Simulation summary

Crystal & Symmetry & Case & observed & Theory & Volume [Å³ per atom] \\
\hline
tellurium-I & - & - & volume = 33.94 Å³/atom (diffraction) & MS2 & 32.4 \\
Sn₃Ge₃Si₂ & P3m1 & (112̄0) biaxial strain, ε = -0.5% & - & GGA-PBEsol & 26.0 \\
Li8SnO6 & R-3 & - & volume = 8.77 Å³/atom (diffraction) & GGA-PBEsol & 8.8 \\
PdSi & F-43m & - & PdSi (Pnma): volume = 14.51 Å³/atom (diffraction) & r²SCAN & 19.8 \\